{"formula": "AgAl", "sg": "P63/mmc", "xc": "GGA-PBEsol", "remark": "doubtful", "intrinsic resistivity at 300 K [μΩ·cm]": 9.7}
{"formula": "YCu", "sg": "Pm3̄m, #221", "xc": "GGA-PBEsol", "intrinsic resistivity at 300 K [μΩ·cm]": 17.6}
{"formula": "NiCuAl₂", "sg": "P4/mmm, #123", "xc": "r²SCAN", "intrinsic resistivity at 300 K [μΩ·cm]": 5.6}
{"formula": "rocksalt HfN", "sg": "Fm3̄m, #225", "xc": "r²SCAN", "intrinsic resistivity at 300 K [μΩ·cm]": 15.8, "experimental value": "resistivity = 33 μΩ cm (295 K, handbook value)"}
{"formula": "Pt", "sg": "Fm3̄m, #225", "xc": "GGA-PBEsol", "intrinsic resistivity at 300 K [μΩ·cm]": 8.3, "experimental value": "resistivity = 10 μΩ cm (bulk)"}
{"formula": "Ti₂TaAl₅", "sg": "P4/mmm, #123", "xc": "GGA-PBEsol", "intrinsic resistivity at 300 K [μΩ·cm]": 20.8}
{"formula": "TiTaC₂", "sg": "P4/mmm, #123", "xc": "r²SCAN", "intrinsic resistivity at 300 K [μΩ·cm]": 15.3}
{"formula": "ZrTaC₂", "sg": "P4/mmm, #123", "case": "1 + 1 superlattice", "xc": "GGA-PBEsol", "remark": "doubtful", "intrinsic resistivity at 300 K [μΩ·cm]": 16.6}
{"formula": "NiAs-type SnCu", "case": "+2% uniaxial strain along [0001], other dimensions held", "xc": "GGA-PBEsol", "intrinsic resistivity at 300 K [μΩ·cm]": 5.9}
{"formula": "fluorite-type PtAl2", "sg": "Fm-3m", "case": "+4.5% biaxial strain in the (110) plane, other dimensions held", "xc": "GGA-PBEsol", "intrinsic resistivity at 300 K [μΩ·cm]": 8.3}
{"formula": "BaAu₂", "sg": "P6/mmm, #191", "xc": "r²SCAN", "intrinsic resistivity at 300 K [μΩ·cm]": 18.6}
{"formula": "TaWAl₆", "sg": "Cmmm, #65", "xc": "GGA-PBEsol", "intrinsic resistivity at 300 K [μΩ·cm]": 48.2}